Calculated properties

hexagonal Cu₂SnBi (space group P6̄m2) / PET-MAD-S 1.6 (machine-learned potential) / E_form 0.07 eV atom⁻¹
Fe2CoAl4 (space group I4/mmm) / OFR2 (remark: doubtful: it includes the strain energy of another functional's geometry) / E_form -0.33 eV atom⁻¹
cubic AlYAg₂ (space group Fm3̄m) / HSE06 (remark: doubtful: it includes the strain energy of another functional's geometry) / E_form -0.37 eV atom⁻¹
PtSn4-type IrSn₄ / HSE06 (remark: doubtful: it includes the strain energy of another functional's geometry) / E_form -0.24 eV atom⁻¹
orthorhombic AlGaSe₃ (space group Pmm2), superlattice period 1 + 1 / PET-MAD-S 1.6 (machine-learned potential) / E_form -0.85 eV atom⁻¹
tetragonal ordered Mo₀.₅W₀.₅Ni₃ (space group P4/mmm), superlattice period 1 + 1 / PBEsol / E_form 0.02 eV atom⁻¹
tetragonal LiCuAl₂Se₄ (space group I4̄) / r2SCAN / E_form -1.01 eV atom⁻¹
tetragonal Mg₂RuAg (space group P4/mmm) / RPA@r2SCAN / E_form -0.05 eV atom⁻¹
1T-ZrTe₂ (space group P3̄m1) / HSE06+D3(BJ) (remark: doubtful: it includes the strain energy of another functional's geometry) / E_form -1.02 eV atom⁻¹; vs experiment: formation enthalpy -1.016 eV/atom (powder, 298.15 K, fluorine combustion calorimetry)
ZnSiSb2 (space group I-42d) / PBEsol / E_form 0.06 eV atom⁻¹
tetragonal Ba₂ScBiN₆ (space group P4/mmm), superlattice period 1 + 1 / r2SCAN (remark: doubtful) / E_form 0.38 eV atom⁻¹
Cu3FeSe2S2 (space group Cmm2), 1 + 1 superlattice / r2SCAN / E_form -0.34 eV atom⁻¹
lautite (CuAsS) / LDA (remark: doubtful: it includes the strain energy of another functional's geometry) / E_form -0.23 eV atom⁻¹; vs experiment: formation enthalpy -64.11 kJ/mol (298 K, EMF with Cu+ solid electrolyte)
orthorhombic MnNi₅ (space group Amm2) / PBEsol / E_form 0.01 eV atom⁻¹
monoclinic BaSrCaMg (space group Pm), superlattice period 2 + 2 / r2SCAN / E_form -0.01 eV atom⁻¹
Mg2Cd2Hg2S4TeSe (space group Cm), 1 + 1 superlattice / PBEsol / E_form -0.63 eV atom⁻¹